{"compound": "Hf2GeSiO8", "space_group": "I-4, tetragonal", "system": "-0.8% biaxial strain parallel to (001)", "method": "DFT (PBE)", "theoretical electronic band gap [eV]": 4.61}
{"compound": "lithium gallium selenide (LiGaSe2)", "space_group": "R3m, rhombohedral", "system": "[1-100]–[0001] shear strain: +2.4%", "method": "PET-OMAD-S (machine-learned potential)", "softest optical mode frequency at q = 0 (negative if unstable) [1/cm]": 52.12}
{"compound": "antimony trisulfide (Sb2S3)", "space_group": "R-3m, rhombohedral", "method": "SevenNet-0+D3(BJ) (machine-learned potential)", "bulk modulus K [GPa]": 45, "observed": "Sb2S3 (Pnma): bulk modulus 26.9 GPa (pressure-volume equation of state)"}
{"compound": "Mo3ReS6Se2", "space_group": "P3m1", "method": "PW91", "average DOS within approximately ±0.4 eV of the Fermi level [states/eV per atom]": 0.242}
{"compound": "cubic perovskite barium metaplumbate", "method": "DFT (PBE)", "GH [GPa]": 63.38, "VRH-averaged elastic modulus E [GPa]": 154.3, "c11 [GPa]": 194.5, "c12 [GPa]": 39.15, "c44 [GPa]": 55.30, "VRH Poisson's ratio": 0.217}
{"compound": "In4TeSe2S", "space_group": "R3m, rhombohedral", "method": "DFT (LDA)", "volume [Å³ per atom]": 28.4}
{"compound": "TiSnTe", "space_group": "P3m1, trigonal", "method": "DFT (PBE)", "E_form [eV/atom]": -0.30}
{"compound": "boron arsenide (BAs)", "space_group": "Fmm2, orthorhombic", "method": "rVV10", "remark": "doubtful: the gap is so narrow that the bands may be crossed or inverted", "theoretical minimum direct band gap [eV]": 0.624, "observed": "BAs (zinc blende, F-43m): smallest direct gap 4.12 eV (300 K, spectroscopic ellipsometry)"}